DFT results

Experiment gives CaSi2 (P-3m1) at ambient pressure a volume of 22.25 Å³/atom (diffraction). Calculations on 3R-CaSi2 [R-3m] (at 2 GPa) with DFT-PBEsol yield an average volume per atom of 21.3 Å³ per atom.
Experiment gives PbS (Fm-3m) a highest zone-centre phonon of 65.04 cm⁻¹ (300 K, zone-centre TO phonon). With DFT-PBEsol, we obtain for galena (lead sulfide) (remark: without LO-TO splitting) a top zone-centre optical mode of 69 cm⁻¹.
With DFT (LDA), we obtain for tetragonal VTi₂C₃ [I4/mmm] a C33 of 647.4 GPa, a C44 of 194.7 GPa, a ν_H of 0.214, a polycrystalline longitudinal sound velocity of 10.37 km/s, an aggregate shear-wave velocity V_S of 6.253 km/s and a Debye temperature from elastic constants of 979.6 K.
Calculations on tetragonal ordered Sc₀.₂₅Ga₀.₅Al₀.₂₅N [P-4m2] with DFT-PBEsol yield a C13 of 143.5 GPa, a C33 of 243.1 GPa, a C44 of 75.07 GPa, a ν_H of 0.325, a polycrystalline longitudinal sound velocity of 7.601 km/s and an aggregate shear-wave velocity V_S of 3.873 km/s.
Experimentally, Ga2O3 (R-3c) has a band gap of 5.1 eV (α, corundum). Calculations on alpha-gallium oxide with PBE0@PBE yield a calculated energy band gap of 5.13 eV.
Experimentally, RuS2 (Pa-3) has a density of 6.248 g/cm³ (pyrite, 298 K, X-ray diffraction) and a = 5.59 Å (laurite, natural crystal, X-ray diffraction). With DFT-PBEsol, we obtain for pyrite-type ruthenium disulfide a density of 6.310 g/cc, an avg. NN distance r_NN of 2.244 Å, a lattice parameter a of 5.581 Å and a mean Ru-site bond distance (CN = 6) of 2.335 Å.
With DFT-PBEsol, we obtain for Cs4I3Br [Im-3m] an average ε_∞ of 3.406, a static refractive index n(0) averaged over directions of 1.845 and a Δn (n_e − n_o) of 0.000.
Calculations on hexagonal vanadium monoselenide [P6₃/mmc] with DFT-PBEsol (remark: not the ground state) yield an E_form of -0.50 eV atom⁻¹.
With DFT-r2SCAN, we obtain for A15 trivanadium silicide (constrained to the V₃Co lattice) an average DOS within approximately ±0.2 eV of the Fermi level of 1.393 states/eV per atom.
Calculations on hexagonal InCuPd₂ [P-6m2] (constrained to the Ag₂CuIn lattice) with DFT-PBEsol yield an average Fermi velocity of 5.859 10⁵ m/s, a polarization-averaged intraband plasma energy of 5.578 eV, an ab-plane unscreened plasma frequency of 5.480 eV, a Drude ħω_p (c-axis component) of 5.768 eV, a direction-averaged ρλ of 10.94 10⁻¹⁶ Ω m² and an in-plane ρ_0 × λ (⊥ c) of 10.54 10⁻¹⁶ Ω m².
With DFT-PBEsol, we obtain for dolomite (MgCaC₂O₆) (biaxially strained by -3% in the (0001) plane) (remark: doubtful) a directionally averaged hole effective mass (harmonic mean) of 3.483 m0.
With DFT-r2SCAN, we obtain for orthorhombic Al₂TaTi [Pmmm] an average DOS within approximately ±0.2 eV of the Fermi level of 0.557 states/eV per atom, an average Fermi velocity of 4.647 10⁵ m/s, a shear modulus (VRH average) of 80.07 GPa, a Hill-averaged Young's modulus of 202.6 GPa, a polarization-averaged intraband plasma energy of 5.195 eV and a direction-averaged ρλ of 10.47 10⁻¹⁶ Ω m².
With DFT-PBEsol, we obtain for tetragonal ordered Hf₀.₂₅Ti₀.₇₅C [P4/mmm] an E_form of -0.90 eV atom⁻¹.
With DFT-PBEsol, we obtain for InAl2N3 [P3m1] (-1.5% biaxial strain in the (0001) plane) a calculated energy band gap of 1.07 eV.
With DFT-PBEsol, we obtain for rhombohedral sodium bifluoride [R-3m] a K_0 of 35 GPa.
Calculations on rhombohedral GaBP₂ [R3m] with DFT (LDA) (remark: doubtful: the gap is so narrow that the bands may be inverted) yield an electron effective mass of 0.31 m0.
Calculations on AlB2-type ScB2 [P6/mmm] (at 5 GPa) with DFT (LDA) yield an average DOS within approximately ±0.2 eV of the Fermi level of 0.300 states/eV per atom and an average Fermi velocity of 6.098 10⁵ m/s.
Experimentally, GeS (Pnma) has a volume of 20.54 Å³/atom (diffraction). With WC, we obtain for cubic germanium monosulfide [Fm-3m] an average volume per atom of 19.1 Å³ per atom.
Experiment gives unstrained IrLaSi3 (I4mm) a = 4.278, c = 9.83 Å (diffraction). Calculations on tetragonal IrLaSi₃ [I4mm] (biaxially strained by +2% in the (001) plane) with DFT-PBEsol yield a lattice parameter a of 4.340 Å, a length of lattice vector c of 9.662 Å, a density of 7.580 g/cc, an avg. NN distance r_NN of 2.539 Å, a minimum distance from Si to its nearest neighbors of 2.363 Å and a distance from silicon to the furthest atom in its first coordination sphere of 2.608 Å.
In the lab, unstrained W (Im-3m) shows a volume of 15.85 Å³/atom (298 K, diffraction). With GFN1-xTB (tight binding), we obtain for α-tungsten (biaxially strained by -1% in the (001) plane) an average volume per atom of 16.9 Å³ per atom.
As measured, unstrained SiC (zincblende, F-43m) has an electron mass of 0.31 m_e. With DFT-PBE, we obtain for β-silicon carbide (+3.6% shear deformation between [001] and [110]) (remark: doubtful) an electron effective mass of 0.29 m0.
Calculations on α′-Ag3In [Pm-3m] (at 5 GPa) with DFT-PBEsol (remark: without LO-TO splitting) yield a top zone-centre optical mode of 176 cm⁻¹.
With PET-OMat-S (machine-learned potential), we obtain for rhombohedral diyttrium carbide [R-3m] (+3% uniaxial deformation along [0001], cell otherwise fixed) a lowest optical phonon frequency at Γ (imaginary shown as negative) of 130.0 cm⁻¹.
Calculations on trigonal B₂AlP₂As [P3m1] with DFT-PBEsol yield a C33 of 275.2 GPa, a C44 of 30.59 GPa, a ν_H of 0.300, an empirical-model Hv of 7.512 GPa, a polycrystalline longitudinal sound velocity of 7.016 km/s and an aggregate shear-wave velocity V_S of 3.751 km/s.